Computed values

Crystal	Space group	System	Functional	Remark	Result	experiment
BaAg2	P6/mmm	-	PET-MAD-S 1.6 (machine-learned potential)	without LO-TO splitting	top optical phonon 130 cm⁻¹	-
Mo3MnAl2C2	P3m1	-	PBEsol	-	net moment 0.21 μB per atom	-
(10-10)-oriented Ag5Al surface	P-62m	12.8 Å slab	r2SCAN	-	mean distance to the nearest neighbour 2.778 Å; distance between the film's outermost nuclei 11.40 Å; shortest distance between two atoms 2.715 Å	-
(11-20)-oriented BaCaIrGa surface	R3m	4.3 Å slab	HSE06	doubtful: it includes the strain energy of another functional's geometry	surface energy 0.53 J/m²	-
(101)-oriented LaRhPF surface	P4/nmm	10.7 Å slab	PBEsol	-	work function 3.92 eV	-
ordered Mg0.25Cd0.75Se	P3m1	neutral Cd vacancy defect (site 2 of 3), supercell of 32 atoms	mBEEF	-	calculated widest gap near the Fermi level 1.512 eV; calculated gap between filled and empty levels 0.000 eV	-
(100)-oriented GdCu2Ge2 surface	I4/mmm	4.0 Å slab	PBEsol	doubtful	density of states within about 0.2 eV of the Fermi level 0.423 states/eV per atom	-
(100)-oriented YAgSe2 surface	P-42_1m	16.6 Å slab	r2SCAN	-	ionization potential 6.05 eV	-
FeCo2	P4/mmm	neutral Co vacancy defect (next to 4 Co and 4 Fe), supercell of 24 atoms	PBEsol	-	density of states within about 0.4 eV of the Fermi level 0.924 states/eV per atom; spin polarisation near the Fermi level -64.19 %; net spin moment of the cell 47.28 μB; largest spin moment on one atom 2.745 μB	-
NiIn2GeO6	R3	Fe replacing Ge, 1 of 4 replaced	HISS	-	calculated widest gap near the Fermi level 3.006 eV; calculated gap between filled and empty levels 0.000 eV; net spin moment of the cell 12 μB; largest spin moment on one atom 4.037 μB	-
ordered Mg0.25Cd0.75Te	Pm	-	PBEsol	-	calculated widest gap near the Fermi level 1.032 eV; calculated gap between filled and empty levels 1.032 eV	-
Nb3Al2C	P4132	Tl substituting for Al, 1 in 8	SCAN	doubtful: it includes the strain energy of another functional's geometry	substitution energy 1.27 eV	-
In3Ga3As2Sb4	C222	-	PBEsol	-	density of states within about 0.4 eV of the Fermi level 0.404 states/eV per atom	-
CeNiAlSi3	Cmcm	-	HSE06	-	energy of formation -0.51 eV per atom	-
TaSn3S8	C2/m	-	optPBE-vdW	-	volume 23.7 Å³ per atom	-
(11-20)-oriented VMo2CrN4 surface	P3m1	4.2 Å slab	r²SCAN+rVV10	-	calculated band gap 0.00 eV	-
(110)-oriented CaSn2S3 surface	I4/mmm	11.4 Å slab	HSEsol	-	ionization potential 4.68 eV	-
AlSiO3	P-31m	-	vdW-DF3-opt2	-	hole mass (harmonic mean over directions) 0.843 m_e	-
GaAlAsSb	Cm	(010) surface, 5.3 Å film	HSE03	-	density of states within about 0.2 eV of the Fermi level 0.274 states/eV per atom	-
(10-10)-oriented MnIr3Al2 surface	P-3m1	14.7 Å slab	HSE06	-	work function 4.66 eV	-
(010)-oriented Cu2SiS2Se surface	Imm2	22.0 Å slab	vdW-DF-cx	-	electron affinity 4.11 eV	-
(101)-oriented Mg5Zn4Al4 surface	I4/m	3.8 Å slab	PBEsol	-	surface energy 1.01 J/m²	-
orthorhombic LaInO3	-	-	HSE06	-	lattice constant a 5.941 Å; lattice constant b 8.242 Å; lattice constant c 5.716 Å	a = 5.932, b = 8.214, c = 5.718 Å (powder XRD, on the paper's own axes)
Co9B2Ge4	I-42m	neutral interstitial H, supercell of 30 atoms	r2SCAN	-	largest shift of a host atom 0.152 Å	-
Si	P2_1/m	neutral interstitial He, supercell size: 36 atoms, reference: pure elements	r²SCAN+rVV10	-	defect formation energy 0.20 eV	-
V2S	P4/nmm	neutral S vacancy, 24-atom cell	HISS	-	density of states within about 0.4 eV of the Fermi level 0.477 states/eV per atom	-
InGa5As5Sb	Pm	neutral Ga vacancy defect (site 2 of 5), supercell size: 24 atoms, reference: pure elements	SevenNet-l3i5+D3(BJ) (machine-learned potential)	-	defect formation energy 1.97 eV	-
Au3GaSn	P2_1/m	-	HSE12s+SOC	-	density of states within about 0.2 eV of the Fermi level 0.306 states/eV per atom	-
MgCd3S2Te2	Cm	(010) surface, 4.3 Å film	PBEsol	-	ionization potential 5.80 eV	-
(11-20)-oriented In2CuAu3Sn3 surface	P3m1	9.2 Å slab	N12	doubtful	density of states within about 0.2 eV of the Fermi level 0.337 states/eV per atom	-
LiFePb2O6	-	(010) film, about 8 Å thick (on the ordered crystal's own axes), with Sn for the outermost Pb	PBEsol	-	net moment 0.41 μB per atom	-
Ag3AsSe4	P-43m	Si replacing As, 1 of 4 replaced	r2SCAN	-	substitution energy -1.40 eV	-